Computed values

When WC-type vanadium nitride [No. 187] (at 9 GPa) is calculated with BLYP (remark: doubtful), the mean Fermi velocity is 2.344 10⁵ m/s.

We ran PBEsol on δ-niobium nitride and found that its mean Fermi velocity is 9.002 10⁵ m/s.

Experimentally, CdSe (P63mc) has a shear modulus of 15.29 GPa (polycrystal, 295 K, from pulse-echo speeds of sound) and a Young's modulus of 50 GPa. When rock-salt cadmium selenide is calculated with LDA, the mean Fermi velocity is 4.665 10⁵ m/s, the shear modulus (Hill average) is 32.68 GPa, the Young's modulus (Hill average) is 86.24 GPa and the energy relative to the wurtzite structure is 80.10 meV/atom.

When fcc tin is calculated with PBE (remark: doubtful), the mean Fermi velocity is 14.42 10⁵ m/s.

We ran PBEsol on AgCuAl [No. 156] (+6.75% [1-100]/[11-20] shear strain) and found that its mean Fermi velocity is 9.184 10⁵ m/s, its energy relative to the unstrained cell is 8.511 meV/atom and its shear stress is 2.633 GPa.

We ran LDA on HfTiSi2 [No. 65] (at 20 GPa) (remark: doubtful) and found that its mean Fermi velocity is 4.783 10⁵ m/s.

We ran PBE on germanium antimonide [No. 225] and found that its mean Fermi velocity is 13.82 10⁵ m/s, its shear modulus (Hill average) is 30.00 GPa, its Young's modulus (Hill average) is 77.00 GPa, its elastic constant C11 is 145.2 GPa, its elastic constant C12 is 16.30 GPa and its elastic constant C44 is 16.95 GPa.

When α′-Ag3In (+3% strain along [001], no Poisson relaxation) is calculated with PBE, the mean Fermi velocity is 11.60 10⁵ m/s and the uniaxial stress, positive in tension is 1.789 GPa.

When Ni2NH [No. 115] is calculated with r2SCAN, the mean Fermi velocity is 1.761 10⁵ m/s.

When L12 PdCu3 [Pm-3m] (on the lattice of AuCu3) is calculated with PBEsol (remark: doubtful), the mean Fermi velocity is 6.205 10⁵ m/s.

When Ag2NiAl [P3m1] (at 2.5 GPa) is calculated with LAK (remark: doubtful), the mean Fermi velocity is 5.817 10⁵ m/s.

We ran LDA on WMoNi2 [No. 25] (+0.8% (100) biaxial strain) (remark: doubtful) and found that its mean Fermi velocity is 3.297 10⁵ m/s.